Computed values

Task: estimate the PBEsol result for a C(N) center (site 2 of 6) in Zr₄TiNbN₆ (P3m1, no. 156) (on 1 of 24 sublattice sites) (remark: doubtful: the cells may differ in a second way, such as a distortion that only some of them made, so their differences needn't come from the stated change).
Answer: density of states within about 0.4 eV of the Fermi level 0.360 states/eV per atom

Task: estimate the HISS result for Fe2Co3Pd2 (C2/m) (remark: doubtful: it relaxed to a cell whose proportions differ from the given one's by over 8%).
Answer: net magnetic moment 1.90 μB/atom

Q: What does r2SCAN give for Hf₅ZrC₄N₂ (C2/m, no. 12)?
A: The calculated band gap is 0.00 eV.

Task: estimate the SCAN result for α-cristobalite germanium(IV) oxide.
Answer: calculated widest gap near the Fermi level 4.103 eV and calculated gap between filled and empty levels 4.103 eV
In experiments on GeO2 (rutile, P42/mnm), the band gap is 4.68 eV (10 K, optical absorption).

Q: What does SevenNet-l3i5 (machine-learned potential) give for the (101) face of BaFe₂Se₄ (I4/m, no. 87) (8.6 Å slab) (remark: not the ground state)?
A: The surface energy is 0.35 J/m2.

Task: estimate the r2SCAN result for ordered Mg₀.₅Zn₀.₅Sc (P4mm, no. 99).
Answer: density of states within about 0.4 eV of the Fermi level 0.888 states/eV per atom

Task: estimate the LAK result for Ge3Si4C3 (Cm) (remark: doubtful: it includes the strain energy of another functional's geometry).
Answer: formation energy 0.31 eV/atom

Q: What does HSE06 give for Ag2GaBO4 (I-4)?
A: The mean electron effective mass is 0.34 m_e.

Q: What does PET-OMAD-S (machine-learned potential) give for Tl3ClBr2 (Immm)?
A: The formation energy is -0.90 eV/atom.

Task: estimate the PBEsol result for the (100) face of ordered GaAs₀.₄Sb₀.₆ (I-4m2, no. 119) (6.3 Å slab).
Answer: ionization energy 4.59 eV

Task: estimate the LDA (VWN) result for the (11-20) face of NbCu₂ (P6/mmm, no. 191) (10.6 Å slab) (remark: doubtful: it includes the strain energy of another functional's geometry).
Answer: surface energy 2.62 J/m2

Task: estimate the HSE06 result for the (100) face of GdFeO3-type lanthanum titanium trioxide (5.6 Å slab).
Answer: density of states within about 0.2 eV of the Fermi level 0.289 states/eV per atom

Task: estimate the PBEsol result for a neutral V(O) center in copper cobaltite spinel (28-site supercell).
Answer: density of states within about 0.4 eV of the Fermi level 0.870 states/eV per atom, spin polarisation near the Fermi level -30.17 %, net spin moment of the cell 3.678 μB and largest spin moment on one atom 0.327 μB

Q: What does r2SCAN give for As substituting for Ge (site 2 of 3) in YMn6Ge6 (P6/mmm) (16.7% As)?
A: The density of states within about 0.4 eV of the Fermi level is 0.468 states/eV per atom, the spin polarisation near the Fermi level is -6.50 %, the net spin moment of the cell is 14.13 μB and the largest spin moment on one atom is 2.634 μB.

Task: estimate the r2SCAN result for Fe2Pt2Ni7 (C2/m).
Answer: density of states within about 0.4 eV of the Fermi level 0.902 states/eV per atom, spin polarisation near the Fermi level -66.75 % and largest spin moment on one atom 3.061 μB

Task: estimate the HSE06 result for Ga2Al2BAs5 (R3m).
Answer: lattice constant a 3.900 Å, lattice constant c 48.04 Å, density 4.558 g/cm³, mean distance to the nearest neighbour 2.337 Å and shortest distance between two atoms 2.063 Å

Task: estimate the r2SCAN result for the (010) surface of Sc6GeS5 (C2/m) (5.5 Å film).
Answer: work function 2.72 eV

Q: What does r2SCAN give for Cr4Ru (I4/m)?
A: The volume is 11.8 Å³/atom.

Q: What does HSE06 give for a Ru(Ta) center in L12 TaRh₃ (Pm-3m, no. 221) (on 1 of 8 sublattice sites)?
A: The substitution energy is 4.39 eV.

Q: What does PET-OMat-S (machine-learned potential) give for the (110) surface of CaC4O4 (I41/amd) (7.3 Å film)?
A: The surface energy is 0.35 J/m2.

Task: estimate the PBEsol result for FrAlPo2 (C2/c).
Answer: formation energy -0.55 eV/atom

Task: estimate the PBEsol result for Fe4CoAl2 (R-3m) (remark: without LO-TO splitting).
Answer: highest zone-center phonon frequency 372 cm-1

Task: estimate the HSE06 result for BaCuSi (P2₁3, no. 198) (remark: doubtful: it includes the strain energy of another functional's geometry).
Answer: formation energy -0.29 eV/atom

Task: estimate the GAM result for Cs2MgSnS4 (I-42m).
Answer: calculated band gap 2.63 eV